Computed values

* NbWMo₂S₈ (#8), at 4.5 GPa: r2SCAN (remark: doubtful) N(E) within ~0.4 eV of EF 0.225 states/eV per atom
* Ga₃ScAl₂N₆ (#157): PET-OMat-S (machine-learned potential) average volume per atom 11.8 Å³ per atom
* infinite-layer CaCuO₂: PBEsol heat of formation -1.88 eV atom⁻¹
* TaTi3Si3Ge (Pm): PET-OMat-S (machine-learned potential) average volume per atom 15.3 Å³ per atom
* HfTaNb₂N₄ (#10): PET-OMat-S (machine-learned potential) heat of formation -1.16 eV atom⁻¹
* TiFeCoNi (#25): MACE-MPA-0 (machine-learned potential) bulk elastic modulus 169 GPa
* TiV₂NbO₈ (#35), under uniaxial strain of -3% in the [001] direction: SCAN N(E) within ~0.4 eV of EF 0.271 states/eV per atom, DOS spin polarization near EF 98.51 %, largest local magnetic moment (spin contribution) 1.411 μ_B
* Sr₂PbO₃ (#71): SevenNet-0 (machine-learned potential) (remark: without LO-TO splitting) maximum zone-center phonon frequency (no LO-TO splitting) 453 cm^-1
* PbCdTe₂ (#140), at 4.5 GPa: SevenNet-0 (machine-learned potential) average volume per atom 28.2 Å³ per atom
* Mo₂Ga₃ (#83), with the lattice vectors of Ta₂Ga₃: PBE N(E) within ~0.2 eV of EF 0.883 states/eV per atom
* Ru₂P (#225): r2SCAN N(E) within ~0.2 eV of EF 1.216 states/eV per atom, mean carrier speed at the Fermi energy 4.968 10⁵ m/s
* 3C-SiC (F-43m): PBEsol average volume per atom 10.3 Å³ per atom [lab value: volume 10.35 Å³/atom (diffraction)]
* HLuO2 (Pa-3), on the lattice of HInO2: PBEsol VRH Poisson's ratio 0.334, speed of sound (longitudinal, polycrystalline) 5.845 km/s, isotropic aggregate VS 2.918 km/s, Debye temperature (elastic) 461.5 K
* Al4P3N (P-43m): LDA average volume per atom 17.0 Å³ per atom
* MnFeNi₆ (#123): LDA net magnetic moment μ 1.13 μB per atom
* MnFeCo₄Ni₂ (#156), biaxial ε∥ = +1%, (0001) plane: PBEsol N(E) within ~0.2 eV of EF 1.138 states/eV per atom, DOS spin polarization near EF -29.73 %, largest local magnetic moment (spin contribution) 2.324 μ_B, energy relative to the unstrained structure 3.257 meV per atom, avg. in-plane stress (+ = tension) 4.793 GPa